Simulation summary

| Formula | Symmetry | System | Method | Remark | Result | expt. |
|---|---|---|---|---|---|---|
| Li2SrCdSb2 | Pmc21 | - | DFT (PBEsol) | - | lowest zone-centre optic mode frequency (negative when imaginary) 33.07 cm⁻¹ | - |
| CdZrSb2 | R3m, rhombohedral | - | DFT (PBEsol) | - | atomic volume 26.4 Å³ per atom | - |
| Mn2YNbO6 | Cc, monoclinic | - | MACE-MPA-0 (machine-learned potential) | - | B0 102 GPa | - |
| Fe4GaAlB4 | Cmmm, orthorhombic | ferromagnetic (001) planes stacked antiferromagnetically | DFT (PBE) | - | D_calc 6.497 g/cm^3; average nearest-neighbor distance 2.002 angstrom | - |
| Ru5Pt3Ni2 | P2/m, monoclinic | - | MACE-MPA-0 (machine-learned potential) | - | GH 126.1 GPa; Hill-averaged Young's modulus 328.9 GPa; Poisson's ratio from the Hill-averaged bulk and shear moduli 0.304; aggregate compressional wave velocity VP 5.570 km s⁻¹; speed of sound (shear waves, polycrystal) 2.957 km s⁻¹; Debye temperature from elastic constants 409.1 K | - |
| MgAl2 | P-3m1, trigonal | - | DFT (r2SCAN) | without LO-TO splitting | highest phonon wavenumber at q = 0 (without LO–TO splitting) 295 cm⁻¹ | - |
| K2LiBiI6 | Fm-3m, cubic | - | DFT (PBE) | doubtful: it includes the strain energy of another functional's geometry | formation energy -1.08 eV/atom | - |
| Bi5SbTe6 | P3m1, trigonal | - | GFN1-xTB (tight binding) | - | second-order elastic constant C44 52.78 GPa | - |
| MgSnN2 | P3m1, trigonal | - | hybrid DFT (HSE06) | - | computed electronic band gap 0.76 eV | MgSnN2 (alloy, Fm-3m): band gap = 2.3 eV |
| Sr2ZrHfO6 | I4/m, tetragonal | - | DFT (PBE) | - | lattice parameter a 5.797 angstrom; lattice constant c 8.364 angstrom; D_calc 6.391 g/cm^3; average nearest-neighbor distance 2.197 angstrom | - |
| InScN2 | P3m1 | on the lattice of InAlN2 | DFT (PBEsol) | - | GH 28.33 GPa; Hill-averaged Young's modulus 81.87 GPa; second-order elastic constant C11 307.2 GPa; second-order elastic constant C12 234.3 GPa; second-order elastic constant C13 214.0 GPa | - |
| ordered InSe0.5S0.5 | Cm, monoclinic | Cm ordering, 67% unlike pairs | HSE06@PBE | - | computed electronic band gap 1.15 eV | - |
| Hf4Al3 | P6/mmm, hexagonal | - | PET-OMat-S (machine-learned potential) | - | atomic volume 19.2 Å³ per atom | - |
| Ti3MoSi3Ge | Pm, monoclinic | -3% uniaxial deformation along [100], cell otherwise fixed | DFT (PBEsol) | doubtful: it relaxed to a cell whose proportions differ from the given one's by over 8% | density of states within about 0.2 eV of the Fermi energy 0.576 states/eV per atom; E_strained − E_unstrained 9.034 meV per atom; applied uniaxial stress (σ > 0 for tension) -6.537 GPa | - |
| Co4GeSi3 | P21 | at 5 GPa | DFT (PBEsol) | - | density of states within about 0.4 eV of the Fermi energy 0.374 states/eV per atom | - |
| M'-YTaO4 | P2/c, monoclinic | - | DFT (PBEsol) | - | harmonic mean of the directional hole effective masses 1.971 mₑ | - |
| GaAl2B2N5 | R3m, rhombohedral | R3m ordering, 25% unlike pairs | DFT (PBEsol) | - | atomic volume 8.8 Å³ per atom | - |
| CuNi2O4 | Fd-3m | - | DFT (r2SCAN) | - | maximum local spin moment 0.980 μ_B | - |
| CaCuF4 | I4/mcm, tetragonal | - | DFT (PBE) | - | electron effective mass 3.11 mₑ | - |
| BN | F-43m, cubic | - | TPSS | - | harmonic mean of the directional hole effective masses 0.519 mₑ | - |
| AlBN2 | R3m, rhombohedral | +1% uniaxial deformation along [0001], cell otherwise fixed | DFT (PBEsol) | - | static dielectric constant ε0 10.1 | - |
| CrTiHfN3 | P3m1 | +2% biaxial strain in the (0001) plane, other dimensions held | DFT (PBE) | - | density of states within about 0.2 eV of the Fermi energy 0.429 states/eV per atom; spin polarization around the Fermi energy 4.05 %; maximum local spin moment 2.189 μ_B; direction-averaged in-plane stress σip (positive for tension) 11.38 GPa | - |
| TiSiO4 | P321, trigonal | - | MACE-MPA-0 (machine-learned potential) | - | lowest zone-centre optic mode frequency (negative when imaginary) -48.24 cm⁻¹ | - |
| Lu4PN3 | Pm-3m, cubic | - | PBE0 | - | computed electronic band gap 0.60 eV | - |